DFT results

ZnCuO$_{2}$ in P3m1
functional: GGA-PBE
magnetization M: 0.16 μ_B/atom

TiFeBiPbO$_{6}$ in Imm2
functional: LAK
magnetization M: 0.50 μ_B/atom

CuNi$_{3}$Co$_{4}$ in Pmmm, at 4 GPa
functional: GGA-PBE
magnetization M: 1.10 μ_B/atom

Fe$_{2}$Co in Fmmm, -3% biaxial strain in the (001) plane, other dimensions held
functional: r²SCAN
magnetization M: 2.36 μ_B/atom

VTi$_{2}$HfO$_{8}$ in Cmmm
functional: GGA-PBEsol
magnetization M: 0.08 μ_B/atom

V$_{3}$GeSe$_{8}$, two-dimensional structure
functional: LDA
magnetization M: 0.00 μ_B/atom

Zn$_{5}$MnO$_{6}$ in P3m1, +1.5% uniaxial strain along [11-20]
functional: GGA-PBE
magnetization M: 0.41 μ_B/atom

MoVN$_{2}$ in P4/mmm
functional: GGA-PBEsol
remark: doubtful
magnetization M: 0.06 μ_B/atom

B20 CoGe in P2$_{1}$3
functional: SCAN
magnetization M: 0.51 μ_B/atom

TiMnO$_{3}$ in R3c, +1.5% biaxial strain in the (0001) plane
functional: mBJ
magnetization M: 0.00 μ_B/atom

NiCoO$_{2}$ in R-3m, +1.5% uniaxial strain along [0001], other dimensions held
functional: LDA
magnetization M: 0.25 μ_B/atom

SrCaFeNbO6 in No. 216
functional: GGA-PBEsol
magnetization M: 0.10 μ_B/atom

CuCs$_{3}$F$_{5}$ in P4/mbm
functional: r²SCAN
magnetization M: 0.11 μ_B/atom

CuGdAs$_{2}$ in P4/nmm
functional: PW91+U
magnetization M: 1.75 μ_B/atom

Fe5NiO8 in R-3m
functional: GGA-PBE
remark: not the ground state
magnetization M: 1.63 μ_B/atom

AgNiCo$_{2}$ in P3m1, -1% uniaxial strain along [0001]
functional: GGA-PBEsol
magnetization M: 0.95 μ_B/atom

CoFeB$_{2}$ in I-4m2
functional: GGA-PBE
magnetization M: 0.38 μ_B/atom

FeNiTl$_{2}$F$_{7}$ in Imma
functional: PBE+U
magnetization M: 0.27 μ_B/atom

C15 Fe$_{2}$Y, -1.5% biaxial strain in the (111) plane
functional: GGA-PBE
magnetization M: 1.02 μ_B/atom
experiment: unstrained Fe2Y (Fd-3m): saturation moment per atom 0.9667 μB (4.2 K, saturation magnetization)

MoCrC$_{2}$ in R-3m, -2% biaxial strain in the (0001) plane
functional: GGA-PBE
magnetization M: 0.43 μ_B/atom

KTlCr2F6 in Fm-3m, +3% biaxial strain in the (001) plane
functional: LDA
magnetization M: 0.80 μ_B/atom

La3TiAl2O9 in Cmmm, +1.6% biaxial strain in the (001) plane, other dimensions held
functional: r²SCAN
magnetization M: 0.07 μ_B/atom

Ca2HfRuO6 in P4/mmm, on the lattice of Sr2HfRuO6
functional: r²SCAN
remark: doubtful
magnetization M: 0.21 μ_B/atom

RuCs$_{2}$Cl$_{6}$ in Fm-3m, -0.75% uniaxial strain along [001]
functional: GGA-PBEsol
magnetization M: 0.22 μ_B/atom

Pd$_{3}$Co in P4/mmm, at 16 GPa
functional: GGA-PBEsol
magnetization M: 0.71 μ_B/atom
experiment: Pd3Co (phase not stated) at ambient pressure: saturation moment per atom 0.84 μB

NiPtFe$_{2}$ in Pmmm
functional: LDA
magnetization M: 1.51 μ_B/atom

CsRb2FeF5 in P4/mbm
functional: r²SCAN
magnetization M: 0.45 μ_B/atom

CuZnRb$_{2}$Cl$_{6}$ in P-3m1
functional: HSE06
magnetization M: 0.10 μ_B/atom

GaNiSr$_{2}$F$_{9}$ in P2$_{1}$
functional: r²SCAN
magnetization M: 0.15 μ_B/atom

B2 MnNi in Pm-3m
functional: GGA-PBEsol
magnetization M: 2.15 μ_B/atom

inverse Heusler AlCoMn$_{2}$, +1.6% biaxial strain in the (001) plane
functional: PBE0
remark: doubtful
magnetization M: 0.50 μ_B/atom
experiment: unstrained AlCoMn2 (inverse Heusler, F-43m): saturation moment per atom 0.487 μB (arc-melted)

GaCoCr$_{2}$ in Fm-3m, at 4.5 GPa
functional: RPBE
magnetization M: 1.46 μ_B/atom